DFT results

formula & space group & system & method & atomic volume [Å³/atom] & observed \\
\hline
TaKF$_{6}$ & Fm$\bar{3}$m & - & DFT (r2SCAN) & 23 & - \\
MoGeSi & I4mm & - & DFT (LDA) & 14 & - \\
Sc2Ge2Se7 & C2/m & - & MACE-MPA-0 (machine-learned potential) & 28 & - \\
LaNiRuGe2 & I-4m2 & - & DFT (r2SCAN) & 18 & - \\
2H-SiC & P63mc & +1.2% uniaxial strain along [1-100] & DFT (r2SCAN) & 10 & unstrained SiC (P63mc): volume 10.34 Å³/atom (diffraction) \\
zinc-blende ZnSe & F$\bar{4}$3m & (110) in-plane biaxial strain of +1% & DFT-PBEsol & 23 & unstrained ZnSe (F-43m): volume 22.55 Å³/atom (diffraction) \\
MgCa & Cmmm & - & PET-OMAD-S (machine-learned potential) & 30 & - \\
NiIrSc$_{2}$ & Cmmm & - & hybrid DFT (HSE06) & 16 & - \\
In4GaPAs4 & Imm2 & - & DFT-PBEsol & 26 & - \\
ScAgTe2 & P3m1 & - & DFT (r2SCAN) & 29 & - \\
B2 FeCo & - & - & hybrid DFT (HSE06) & 12 & volume 11.66 Å³/atom (diffraction) \\
VRu2Zn & P4/mmm & - & hybrid DFT (HSE06) & 13 & - \\
KIrS2 & R3m & +3% uniaxial strain along [0001] & SCAN & 20 & - \\
NaCu2PSe2S2 & Fmm2 & - & hybrid DFT (HSE06) & 21 & - \\
FeB-type TiSi & - & (001) in-plane biaxial strain of +0.5% & BEEF-vdW & 15 & - \\
RhW & P4/mmm & - & DFT (LDA) & 14 & - \\